Task: estimate the TASK result for CaMgSe₂ in R3̄m.
Answer: calculated smallest direct gap 4.724 eV

Task: estimate the EV93 result for ScCuS2 in R3m.
Answer: calculated smallest direct gap 1.566 eV
In the lab, ScCuS2 (P3m1) shows a smallest direct gap of 2.3 eV (optical absorption).

Q: What does hybrid DFT (HSE06) give for CdPb2S3 in Immm?
A: The calculated smallest direct gap is 1.784 eV.

Task: estimate the hybrid DFT (HSE06) result for InAu₂AsS₄ in P1.
Answer: calculated smallest direct gap 2.067 eV

Task: estimate the HSE12s result for BaBi₂O₄ in Cmcm.
Answer: calculated smallest direct gap 2.255 eV and hole mass (harmonic mean over directions) 1.126 m_e

Q: What does AM05 give for CsNa₂As in Fm3̄m?
A: The calculated smallest direct gap is 0.505 eV.

Task: estimate the DFT (PBEsol) result for ZnCdSSe in Cm (-1% equibiaxial strain in (001)).
Answer: calculated smallest direct gap 1.010 eV
In experiments on Cd0.5Zn0.5S0.5Se0.5 (wurtzite, P63mc), the band gap is 2.45 eV (film, 300 K, optical transmission).

Task: estimate the DD-RSH-CAM+SOC result for strontium fluoride (SrF₂) in P6̄2m (lattice parameters set to BaF₂ values).
Answer: calculated smallest direct gap 11.95 eV

Q: What does r2SCAN+rVV10 give for AgCuAl₂O₄ in P6̄m2 (-3.6% equibiaxial strain in (0001))?
A: The calculated smallest direct gap is 2.235 eV.

Q: What does hybrid DFT (HSE06) give for GaAlBSb₃ in C222₁?
A: The calculated smallest direct gap is 1.088 eV.

Task: estimate the OFR2 result for ordered HfS₀.₅Se₁.₅ in C2/m.
Answer: calculated smallest direct gap 0.724 eV
Experimentally, HfS0.5Se1.5 (alloy, P-3m1) has a band gap of 1.35 eV (300 K, optical absorption edge).

Task: estimate the evGW0@r2SCAN result for CuAl₂AsTe₂ in I4̄m2.
Answer: calculated smallest direct gap 1.545 eV

Q: What does hybrid DFT (HSE06) give for brookite titanium dioxide?
A: The calculated smallest direct gap is 3.886 eV.
Experimentally, it has a band gap of 3.23 eV (brookite).

Task: estimate the hybrid DFT (HSE06) result for AuPbTeF in P4/nmm (pressure: 6 GPa).
Answer: calculated smallest direct gap 1.537 eV

Q: What does B1WC give for ordered Sn₀.₁₂₅Si₀.₈₇₅ in Pmm2?
A: The calculated smallest direct gap is 1.107 eV.

Q: What does GW (G0W0@HSE06) give for hexagonal Ge₂Bi₂Te₅?
A: The calculated smallest direct gap is 1.047 eV.